DFT results

2H-tantalum(IV) selenide in #194 (+1.6% strain applied along the [1-100] axis) was studied in LDA (VWN), where its electronic density of states near the Fermi level (within about 0.2 eV) equals 0.842 states/eV per atom.

Within r2SCAN meta-GGA, ordered Hg0.4Zn0.6S0.4Te0.6 in #44 is found to have a unit-cell edge length a of 4.227 angstrom, a b lattice parameter of 4.265 angstrom, a cell length c of 30.22 angstrom, a ρ of 6.366 g/cm^3, an avg. NN distance rNN of 2.556 angstrom and a min. Te–1NN distance of 2.619 angstrom.

InGa6P7 in R3m was studied in PET-OMAD-S (machine-learned potential), where its compression modulus equals 76 GPa.

BaSn2O3 in #15 was studied in DFT (PBEsol), where its vt (polycrystal) equals 1.777 km/s and its elastic-constant Debye temperature TD equals 217.2 K.

FrYSe2 in #166 was studied in HISS, where its theoretical energy band gap equals 3.0 eV.

Within r2SCAN0, K2SrPb2Se4 in #12 is found to have a theoretical smallest direct gap of 2.417 eV.

Within PBEsol0, AgCuIn2Te4 in #82 (at 4 GPa) is found to have a theoretical energy band gap of 1.7 eV.

Within r2SCAN+D3(BJ), tin(IV) oxide in #164 is found to have a V/N of 13 Å³/atom. In the lab, SnO2 (P42/mnm) shows a volume of 11.91 Å³/atom (diffraction).

Co2NiCu3Sn6 in #148 (at 8 GPa) was studied in PET-OMAD-S (machine-learned potential) (remark: without LO-TO splitting), where its highest-frequency Γ mode without LO–TO splitting equals 286 cm⁻¹.

Ca6Sn2O in Fm-3m was studied in SG4 (remark: without LO-TO splitting), where its highest-frequency Γ mode without LO–TO splitting equals 314 cm⁻¹.

Within DFT (PBEsol), trigonal BaSi2 in P-3m1 (-0.8% uniaxial strain along [11-20]) is found to have a resistivity ρ at 300 K of 27 micro-ohm cm.

Cd3Zn3SeTe5 in #156 (at 1 GPa) was studied in GLLB-SC, where its theoretical smallest direct gap equals 0.820 eV.